## h-BN [P63/mmc]
GW (G0W0 from PBEsol) results
calculated direct gap E_g,dir: 5.136 eV
measured: BN (hexagonal (h-BN), P63/mmc): smallest direct gap = 6.4 eV (film, 300 K, photocurrent spectroscopy)